HfSiGe2 (space group P-4m2) was studied in rVV10, where its electronic density of states near the Fermi level (within about 0.2 eV) equals 0.449 states/eV per atom and its average Fermi velocity equals 3.072 10⁵ m/s. Within SCAN, CsCl-type CsBr (P = 2 GPa) is found to have a volume of 36.3 Å3/atom. In3AsSb2 (space group Cm) (P1 site ordering, fraction of unlike pairs = 50%) was studied in GGA-PBE, where its total energy with respect to the Imm2-ordered phase equals 4.554 meV/atom. Within DFT-LDA, Cs2Se (space group P63/mmc) (at 1 GPa) is found to have a volume of 36.2 Å3/atom. L10 NiPd (+3.6% shear, axes [100] and [001]) was studied in MEAM (force field), where its elastic strain energy equals 4.903 meV/atom and its tangential stress equals 3.327 GPa. Within DFT-LDA, Ru2Al3 (space group I4/mmm) is found to have an electronic density of states near the Fermi level (within about 0.2 eV) of 0.270 states/eV per atom. Within HSE06@PBE, ordered GaSe0.5S0.5 (space group R3m) (P = 4.5 GPa) is found to have a computed minimum direct band gap of 1.997 eV. GdIn (space group Pm-3m) was studied in GGA-PBEsol, where its ρ equals 8.626 g cm⁻³, its ⟨d_NN⟩ equals 3.240 Å, its a equals 3.741 Å and its mean In-site bond distance (CN = 8) equals 3.240 Å. When it is measured, a = 3.83 Å (diffraction). Within SevenNet-l3i5 (machine-learned potential), CsLiWO4 (space group F-43m) is found to have a bulk modulus B of 31 GPa. Within WC, ordered RuGe0.5Si0.5 (space group P2_1) is found to have a volume of 13.6 Å3/atom. MgZn4CdSe6 (space group C2) was studied in MACE-MPA-0 (machine-learned potential), where its volume equals 25.3 Å3/atom. NiAs-type MnSe (biaxial ε_∥ = +1%, (0001) plane) was studied in GGA-PBE (remark: without LO-TO splitting), where its maximum zone-center phonon frequency (no LO-TO splitting) equals 190 1/cm. Within MS2, cubic perovskite RbFeF3 (remark: not the ground state) is found to have a maximum site-projected spin moment of 3.542 μB. In experiments on it, the ordered moment is 4.6 μB (for Fe). Within GGA-PBEsol, Y2O2Te (space group I4/mmm) is found to have a volume of 18.6 Å3/atom. Within GGA-PBE, WTiSi2 (space group P-6m2) is found to have a formation energy of -0.28 eV per atom. AlTaW2Mo4 (space group R-3m) was studied in PET-OMat-S (machine-learned potential), where its volume equals 16.0 Å3/atom. WTiO4 (space group Cmmm) (+3.6% shear, axes [100] and [010]) was studied in GGA-PBE, where its ⟨d_NN⟩ equals 1.992 Å, its minimum first-shell distance around O equals 1.970 Å and its maximum first-shell bond length around oxygen equals 2.030 Å. Within CHGNet 0.3.0 (machine-learned potential), LiBiS2 (space group P4/mmm) ((001) biaxial strain, ε_∥ = +2.25%, ε_⊥ = 0) is found to have an elastic strain energy of 8.198 meV/atom and an average in-plane stress (tensile positive) of 2.662 GPa. Within r2SCAN+D3(BJ)-ATM, w-AlN (+2.4% shear, axes [0001] and [1-100]) is found to have an elastic strain energy of 2.296 meV/atom and a tangential stress of 2.967 GPa. AgTaO3 (space group Pm-3m) (on the lattice of KTaO3) was studied in HSE06@PBE, where its computed minimum direct band gap equals 4.122 eV. CaCuF3 (space group P2/m) was studied in revPBE (remark: doubtful: it includes the strain energy of another functional's geometry), where its formation energy equals -2.64 eV per atom. In3NSb2 (space group Immm) was studied in GGA-PBE, where its ρ equals 6.907 g cm⁻³, its ⟨d_NN⟩ equals 2.592 Å, its a equals 3.273 Å, its b equals 5.306 Å, its unit-cell edge length c equals 16.67 Å and its mean Sb-site bond distance (CN = 6) equals 3.222 Å. Within PET-MAD-S 1.6 (machine-learned potential), Na2In2S3 (space group C2/m) (biaxial ε_∥ = +0.8%, (010) plane) is found to have a volume of 24.9 Å3/atom. SnPbGe2 (space group P-4m2) was studied in revPBE (remark: doubtful), where its electronic density of states near the Fermi level (within about 0.2 eV) equals 0.094 states/eV per atom. Nd2ZnVO6 (space group P4/mmm) was studied in GGA-PBEsol, where its magnetic moment per atom equals 0.69 μB/atom. delafossite CuAlO2 (space group R-3m) was studied in GGA-PBE, where its CBM effective mass equals 0.68 m_0. Within GLLB-SC, cubic BaTiO3 is found to have a CBM effective mass of 0.76 m_0. Measurements on BaTiO3 (P4mm) find an electron mass of 6.5 m_e. ordered Hf0.5Ti0.5Si2 (space group F222) was studied in GGA-PBE, where its volume equals 15.3 Å3/atom. Within PET-OMat-S (machine-learned potential), FePtNi6 (space group P4/mmm) (biaxial ε_∥ = -3%, (001) plane) is found to have an elastic strain energy of 18.15 meV/atom and an average in-plane stress (tensile positive) of -8.983 GPa. ordered Mo0.5W0.5O3 (space group P4/mmm) (biaxial ε_∥ = +0.5%, (001) plane) was studied in r²SCAN, where its lowest q = 0 optical phonon frequency ν_opt (minus sign if imaginary) equals -419.7 1/cm. MgZn2-type TiZn2 (biaxial ε_∥ = -1.5%, (0001) plane) was studied in GGA-PBEsol, where its a equals 4.907 Å, its unit-cell edge length c equals 8.097 Å, its ρ equals 7.027 g cm⁻³, its ⟨d_NN⟩ equals 2.564 Å, its minimum first-shell distance around Ti equals 2.871 Å and its maximum first-shell bond length around titanium equals 3.028 Å. In experiments on unstrained TiZn2 (MgZn2 type (C14), P63/mmc), a = 5.064, c = 8.21 Å (X-ray diffraction). A sheet of InS was studied in DFT-LDA, where its electron affinity equals 4.63 eV.